Computed values

[GGA-PBE] ZnTe [F-43m], +3% biaxial strain in the (001) plane: calculated Eg = 0.81 eV; vs measured: unstrained ZnTe (F-43m): band gap 2.26 eV
[GGA-PBEsol] face-centered cubic aluminum: elastic tensor component C44 = 39.11 GPa, Poisson's ratio νH in the Hill approximation = 0.315, polycrystalline longitudinal sound velocity = 6.826 km/s, speed of sound (shear waves, polycrystal) = 3.547 km/s, θD^el = 467.5 K; vs measured: C44 28.2 GPa (300 K), Poisson's ratio 0.345 (isotropic), longitudinal speed of sound 6.26 km/s (293 K, isotropic solid), transverse speed of sound 3.1 km/s (torsion wave in bar), Debye temperature 390 K (fcc, 298 K)